Simulation summary

## V₅P₄Br₄ in Cm, No. 8
DFT (LDA) results
electronic density of states near the Fermi level (within about 0.4 eV): 0.533 states/eV per atom

## PtNiSn₂ in P3̄m1, No. 164
PET-OMat-S (machine-learned potential) results
Voigt–Reuss–Hill shear modulus: 42.30 GPa
VRH-averaged elastic modulus E: 113.1 GPa
elastic modulus C11: 152.5 GPa
elastic modulus C12: 102.8 GPa
elastic modulus C13: 82.19 GPa
elastic modulus C33: 208.2 GPa

## D03 Fe₃Ga in Fm3̄m, No. 225, at a pressure of 5 GPa
DFT (LDA) results
electronic density of states near the Fermi level (within about 0.2 eV): 0.834 states/eV per atom
⟨v_F⟩: 2.470 10⁵ m/s
spin polarization around the Fermi energy: -33.81 %
largest single-site spin moment (m_max): 2.354 μ_B
observed: Fe3Ga (Fm-3m) at ambient pressure: ordered moment = 1.7 μB (for Fe)

## MgSn2TeO6 in Fm-3m, on the lattice of MgPb2TeO6
TPSS results
m_e*: 0.48 m_0

## CuInSn₂P₄ in I4̄, No. 82, +2.4% shear deformation between [100] and [001]
DFT-PBE results
calculated E_g: 0.19 eV

## CaCdZnSb₂ in P3m1, No. 156, biaxially strained by +2% in the (0001) plane
DFT (LDA) results
calculated E_g: 0.00 eV

## Mg10ZnAs in Amm2
SevenNet-l3i5 (machine-learned potential) results
remark: doubtful: it relaxed to a cell whose proportions differ from the given one's by over 8%
wavenumber of the lowest-lying optical phonon at the Brillouin zone centre (negative if imaginary): 40.26 1/cm

## tetragonal CsReO₄ in I4₁/amd, No. 141
r2SCAN+rVV10 results
formation energy per atom: -1.99 eV/atom
observed: CsReO4 (Pnma): formation enthalpy = -1076 kJ/mol, or -1.859 eV/atom (298 K)

## Ti₃MoSi₃Ge in Pmm2, No. 25, biaxially strained by +1.2% in the (001) plane
DFT-PBEsol results
cell volume per atom: 14.7 A^3/atom

## ordered Na₀.₅Li₀.₅BiO₃ in R3, No. 146
MACE-MPA-0 (machine-learned potential) results
remark: without LO-TO splitting
ω_max(Γ): 635 1/cm

## Pb2SSe in R-3m
DFT (r2SCAN) results
remark: doubtful: it includes the strain energy of another functional's geometry
formation energy per atom: -0.67 eV/atom

## ordered Sn₁.₅Ge₀.₅C in Cm, No. 8
DFT (r2SCAN) results
electronic density of states near the Fermi level (within about 0.4 eV): 0.104 states/eV per atom

## Co₂Pd₃Si₁₀ in I4/mmm, No. 139
SevenNet-l3i5 (machine-learned potential) results
remark: doubtful: it relaxed to a cell whose proportions differ from the given one's by over 8%
elastic modulus C44: 15.38 GPa

## CrMoN2 in Pmm2, +1% biaxial strain in the (001) plane
PET-OMat-S (machine-learned potential) results
cell volume per atom: 9.3 A^3/atom

## AlGaS₃ in R32, No. 155
MACE-MPA-0 (machine-learned potential) results
cell volume per atom: 18.2 A^3/atom

## ordered Hf₀.₇₅Zr₀.₂₅Se₂ in P2/m, No. 10, biaxially strained by +1.5% in the (100) plane
PBE+D3(BJ) results
E_strained − E_unstrained: 4.439 meV per atom
mean biaxial stress (tension positive): 1.966 GPa

## SrTiO₃ in Imma, No. 74
DFT (r2SCAN) results
calculated direct band gap: 2.300 eV
observed: SrTiO3 (Pm-3m): smallest direct gap = 3.74 eV (photoelectrolysis quantum efficiency)

## VSe2, sheet
SevenNet-0 (machine-learned potential) results
wavenumber of the lowest-lying optical phonon at the Brillouin zone centre (negative if imaginary): 118.1 1/cm

## 9R Li in R-3m
DFT-PBE results
electronic density of states near the Fermi level (within about 0.2 eV): 0.495 states/eV per atom
⟨v_F⟩: 7.733 10⁵ m/s
intraband plasma frequency ω_p (isotropic average): 6.508 eV
intraband plasma energy for polarisation parallel to the basal plane: 6.499 eV
Drude ħω_p (c-axis component): 6.526 eV
directionally averaged resistivity–mean free path product: 9.626 10⁻¹⁶ Ω m²
observed: Li (Im-3m): plasma energy = 6.4 eV (Drude fit to optical data)

## Sr₂FeTaO₆ in P4/mmm, No. 123, uniaxial strain ε = -1.6% along [100]
DFT-PBEsol results
magnetic moment: 0.35 μB per atom

## HfTaTi₂O₈ in Pmmm, No. 47
DFT (r2SCAN) results
cell volume per atom: 11.4 A^3/atom

## TiCo in Pm-3m
DFT-PBE results
remark: not the ground state; doubtful
spin polarization around the Fermi energy: 33.30 %

## Cd₂SnO₄ in Fd3̄m, No. 227
DFT (r2SCAN) results
remark: doubtful: it includes the strain energy of another functional's geometry
relative energy vs. the Imma polymorph: 101.0 meV per atom

## ordered InGa₀.₅Al₀.₅O₃ in R3, No. 146, biaxially strained by +0.8% in the (0001) plane
MACE-MPA-0 (machine-learned potential) results
cell volume per atom: 11.3 A^3/atom

## stannite Cu2HgSiTe4 in I-42m
WC results
elastic modulus C44: 27.37 GPa
Voigt-Reuss-Hill Poisson ratio ν_VRH: 0.334
polycrystalline longitudinal elastic wave velocity v_l: 3.538 km/s
transverse sound velocity v_t of the polycrystalline aggregate: 1.767 km/s
θ_D from elastic constants: 194.3 K

## Hf3W3Ga2 in R32, +0.5% biaxial strain in the (0001) plane
RPBE results
electronic density of states near the Fermi level (within about 0.2 eV): 1.022 states/eV per atom

## ordered Ge₀.₅Si₀.₅O₂ in Cmmm, No. 65
DFT (LDA) results
calculated E_g: 3.21 eV

## SrPbTi2S6 in P4/mmm
AM05 results
electronic density of states near the Fermi level (within about 0.2 eV): 0.304 states/eV per atom

## Nb₂RuFe in P4/mmm, No. 123
DFT-PBEsol results
formation energy per atom: -0.15 eV/atom

## Pb₂CGe in P4̄m2, No. 115
PBEsol+SOC results
remark: doubtful
⟨v_F⟩: 3.855 10⁵ m/s

## InGa3As3Bi in Amm2, at 1 GPa
SevenNet-0 (machine-learned potential) results
cell volume per atom: 26.9 A^3/atom

## WCoNiSi₆ in P3m1, No. 156, at a pressure of 2.5 GPa
DFT-PBE results
cell volume per atom: 13.8 A^3/atom